Relaxed structures from a DFT study of K on Ga's site in Ga2O3 (R-3c)

They can include metastable forms and reference structures, such as a clean host or a free molecule. Learned potentials proposed many of the starting structures, and made any amorphous part.

A periodic cell (Ga31KO48, charge +4, net moment 2 μB), relaxed in HSE06 with forces of up to 0.76 eV/Å left:
80
Lattice="-4.9855 -8.6352 0 -9.971 0 0 -4.9855 -2.8784 -8.9624" pbc="T T T"
Ga -10.164 -8.351 -8.927
Ga -14.899 -8.69 -8.748
Ga -12.237 -4.29 -8.744
Ga -7.452 -4.331 -8.533
O -17.594 -9.432 -7.95
O -11.655 -8.774 -7.857
O -16.651 -8.391 -7.895
O -14.165 -7.076 -7.939
O -9.286 -7.083 -7.863
O -14.065 -10.053 -7.804
O -11.51 -5.795 -7.838
O -9.232 -4.5 -7.799
O -14.236 -4.334 -7.789
O -6.929 -2.739 -7.771
O -6.455 -5.773 -7.658
K -9.708 -10.58 -7.59
O -11.711 -2.975 -7.591
Ga -12.412 -7.272 -7.026
Ga -9.941 -2.908 -7.008
Ga -7.671 -7.117 -6.902
O -14.774 -4.211 -6.717
Ga -14.978 -6.327 -6.442
Ga -10.085 -5.726 -6.396
Ga -12.461 -10.186 -6.334
Ga -17.367 -10.229 -6.159
O -13.25 -8.557 -5.605
O -8.276 -8.577 -5.598
O -11.003 -7.209 -5.585
O -13.316 -5.965 -5.639
O -8.323 -5.907 -5.557
O -8.516 -2.954 -5.553
O -15.668 -10.237 -5.523
O -10.816 -10.197 -5.409
O -16.018 -7.365 -5.446
O -10.775 -4.256 -5.444
O -13.461 -2.892 -5.442
Ga -10.016 -8.62 -4.76
Ga -12.538 -4.405 -4.767
Ga -14.922 -8.73 -4.656
Ga -7.744 -4.38 -4.608
Ga -12.494 -7.255 -4.212
Ga -7.508 -7.299 -4.09
Ga -10.081 -2.909 -4.132
Ga -4.973 -2.737 -4.124
O -4.122 -4.324 -3.482
O -9.263 -7.332 -3.369
O -6.768 -5.649 -3.429
O -6.754 -3.09 -3.433
O -11.558 -8.618 -3.255
O -14.205 -7.376 -3.317
O -11.807 -5.674 -3.338
O -11.762 -2.992 -3.266
O -9.248 -1.36 -3.279
O -4.224 -1.262 -3.291
O -6.509 -8.684 -3.248
O -9.066 -4.303 -3.244
Ga -5.026 -5.769 -2.691
Ga -10.04 -5.788 -2.589
Ga -7.484 -1.51 -2.619
Ga -2.528 -1.441 -2.422
Ga -9.942 -8.642 -1.952
Ga -12.504 -4.277 -1.984
Ga -15.015 -8.654 -1.89
Ga -7.535 -4.32 -1.88
O -13.554 -5.69 -1.231
O -10.765 -4.514 -1.171
O -5.771 -4.295 -1.247
O -5.955 -1.445 -1.166
O -8.26 -8.792 -1.089
O -10.721 -7.076 -1.125
O -5.742 -7.041 -1.061
O -8.442 -5.801 -1.116
O -8.239 -2.703 -1.071
O -13.316 -8.764 -0.955
O -3.211 -2.766 -1.05
O -10.923 -1.445 -0.948
Ga -12.503 -7.153 -0.813
Ga -10.011 -2.996 -0.47
Ga -4.927 -2.802 -0.284
Ga -7.517 -7.268 -0.215

A periodic cell (Ga31KO48), relaxed in HSE06 with forces of up to 0.11 eV/Å left:
80
Lattice="-4.9855 -8.6352 0 -9.971 0 0 -4.9855 -2.8784 -8.9624" pbc="T T T"
Ga -14.978 -8.63 -8.728
Ga -10.015 -8.527 -8.727
Ga -12.352 -4.368 -8.715
Ga -7.53 -4.333 -8.648
O -8.678 -9.652 -7.867
O -9.207 -7.015 -7.854
O -14.008 -4.978 -7.888
O -7.114 -2.701 -7.879
O -14.106 -9.979 -7.815
O -11.68 -8.757 -7.828
O -16.708 -8.716 -7.815
O -14.165 -7.109 -7.783
O -11.456 -5.805 -7.846
O -6.491 -5.752 -7.832
O -9.274 -4.439 -7.846
O -11.743 -2.761 -7.832
K -4.887 -2.912 -7.517
Ga -12.423 -7.223 -6.966
Ga -7.502 -7.163 -6.994
Ga -9.974 -2.85 -7.022
Ga -12.425 -10.116 -6.407
Ga -9.977 -5.739 -6.424
Ga -17.43 -10.104 -6.303
Ga -14.992 -5.78 -6.319
O -15.702 -10.208 -5.568
O -13.202 -8.533 -5.576
O -8.217 -8.502 -5.563
O -15.939 -7.236 -5.576
O -10.939 -7.184 -5.58
O -13.217 -5.923 -5.558
O -8.241 -5.895 -5.596
O -10.732 -4.192 -5.59
O -8.49 -2.884 -5.576
O -10.767 -10.147 -5.527
O -5.769 -4.285 -5.517
O -13.345 -2.879 -5.499
Ga -14.93 -8.655 -4.767
Ga -9.974 -8.642 -4.782
Ga -12.451 -4.338 -4.763
Ga -7.484 -4.325 -4.783
Ga -4.985 -2.884 -4.351
Ga -12.463 -7.205 -4.169
Ga -7.478 -7.219 -4.165
Ga -9.967 -2.892 -4.181
O -9.226 -7.331 -3.377
O -11.693 -5.628 -3.364
O -8.992 -4.344 -3.371
O -3.993 -4.304 -3.371
O -6.708 -3.042 -3.386
O -4.256 -1.323 -3.37
O -11.527 -8.624 -3.292
O -6.491 -8.648 -3.335
O -14.2 -7.341 -3.338
O -6.723 -5.683 -3.308
O -11.659 -2.992 -3.281
O -9.218 -1.312 -3.341
Ga -9.963 -5.776 -2.573
Ga -4.957 -5.741 -2.577
Ga -7.476 -1.504 -2.594
Ga -2.537 -1.432 -2.549
Ga -9.988 -8.655 -1.988
Ga -14.971 -8.627 -1.951
Ga -12.475 -4.301 -1.978
Ga -7.462 -4.349 -1.98
O -8.275 -8.771 -1.192
O -13.427 -5.746 -1.193
O -8.231 -2.787 -1.206
O -10.735 -7.072 -1.144
O -8.462 -5.769 -1.126
O -10.73 -4.471 -1.112
O -5.724 -4.432 -1.142
O -3.236 -2.744 -1.11
O -5.973 -1.46 -1.132
O -13.284 -8.794 -1.01
O -5.717 -7.084 -1.035
O -10.937 -1.394 -1.04
Ga -12.447 -7.207 -0.387
Ga -9.997 -2.894 -0.412
Ga -7.529 -7.223 -0.294
Ga -4.962 -2.869 -0.303

A periodic cell (Ga31KO48, charge +4), relaxed in DD-RSH-CAM with forces of up to 0.12 eV/Å left:
80
Lattice="-4.9855 -8.6352 0 -9.971 0 0 -4.9855 -2.8784 -8.9624" pbc="T T T"
Ga -10.13 -8.329 -8.921
Ga -14.917 -8.679 -8.747
Ga -12.314 -4.291 -8.589
Ga -7.479 -4.304 -8.575
O -17.769 -9.395 -8.12
K -9.749 -10.803 -7.858
O -11.613 -8.783 -7.863
O -14.163 -7.138 -7.892
O -9.22 -7.062 -7.872
O -14.068 -10.034 -7.825
O -16.672 -8.561 -7.787
O -11.47 -5.811 -7.798
O -9.22 -4.497 -7.788
O -7.001 -2.721 -7.796
O -6.409 -5.714 -7.697
O -11.625 -2.865 -7.629
O -13.98 -4.516 -7.511
Ga -12.402 -7.31 -7.009
Ga -9.875 -2.901 -7.004
Ga -7.58 -7.098 -6.919
Ga -14.87 -6.134 -6.488
Ga -17.302 -10.186 -6.382
Ga -10.063 -5.771 -6.397
O -14.422 -3.85 -6.352
Ga -12.399 -10.221 -6.318
O -13.421 -3.15 -5.707
O -8.232 -8.652 -5.642
O -13.206 -8.624 -5.594
O -10.956 -7.276 -5.579
O -13.231 -6.053 -5.571
O -8.307 -5.937 -5.563
O -15.696 -10.247 -5.511
O -15.962 -7.275 -5.538
O -8.502 -2.963 -5.537
O -10.742 -10.287 -5.398
O -10.756 -4.288 -5.439
Ga -9.946 -8.677 -4.79
Ga -14.929 -8.703 -4.724
Ga -12.472 -4.521 -4.679
Ga -7.81 -4.4 -4.566
Ga -12.471 -7.326 -4.228
Ga -7.494 -7.272 -4.137
Ga -10.109 -2.89 -4.136
Ga -5.161 -2.75 -3.952
O -4.201 -4.3 -3.582
O -14.224 -7.374 -3.357
O -9.247 -7.361 -3.394
O -6.786 -5.624 -3.448
O -6.539 -8.669 -3.305
O -11.801 -5.713 -3.292
O -11.834 -3.016 -3.317
O -6.887 -3.045 -3.309
O -9.299 -1.346 -3.289
O -4.248 -1.3 -3.298
O -11.566 -8.652 -3.227
O -9.122 -4.301 -3.227
Ga -5.043 -5.755 -2.72
Ga -10.016 -5.819 -2.572
Ga -7.59 -1.441 -2.471
Ga -2.547 -1.416 -2.437
Ga -9.982 -8.657 -1.954
Ga -15.064 -8.632 -1.964
Ga -12.472 -4.228 -1.93
Ga -7.573 -4.26 -1.817
O -13.587 -5.638 -1.332
O -10.73 -7.049 -1.157
O -5.8 -4.271 -1.208
O -8.286 -8.768 -1.121
O -5.764 -7.012 -1.108
O -8.469 -5.776 -1.127
O -10.792 -4.477 -1.095
O -3.253 -2.73 -1.069
O -6.013 -1.408 -1.074
O -13.338 -8.736 -1.036
Ga -12.527 -7.118 -0.966
O -8.302 -2.679 -0.98
O -10.965 -1.418 -0.992
Ga -10.06 -2.94 -0.343
Ga -7.542 -7.237 -0.221
Ga -4.968 -2.773 -0.249
